crystal & space group & functional & V/N [Å³/atom] & observed \\
\hline
KI & Fm-3m & DFT (LDA) & 39.6 & volume 43.78 Å³/atom (diffraction) \\
thulium nickel borocarbide (TmNi₂B₂C) & I4/mmm & B3LYP & 10.8 & - \\